MgNiGe3As4 in No. 156 was studied in r2SCAN+rVV10, where its volume equals 21.2 Å³/atom.
Sr5Bi6NiO12Cl6 in No. 38 was studied in r2SCAN+rVV10, where its volume equals 19.1 Å³/atom.
Within r2SCAN+rVV10, CuFeVSe4 in No. 74 is found to have a volume of 19.4 Å³/atom.
Within r2SCAN+U, BaCoO2 in No. 122 is found to have a volume of 15.6 Å³/atom. Experiment gives BaCoO2 (P3121) a volume of 16.62 Å³/atom (diffraction).
Mn2Fe in No. 139 was studied in r2SCAN meta-GGA, where its volume equals 13.0 Å³/atom.
Within r2SCAN meta-GGA, LiMn2H4 in Fd-3m is found to have a volume of 7.8 Å³/atom.
Within r2SCAN meta-GGA, Mn3N in No. 182 is found to have a volume of 11.8 Å³/atom.
La2PdIrO6 in No. 12 was studied in r2SCAN meta-GGA, where its volume equals 13.5 Å³/atom.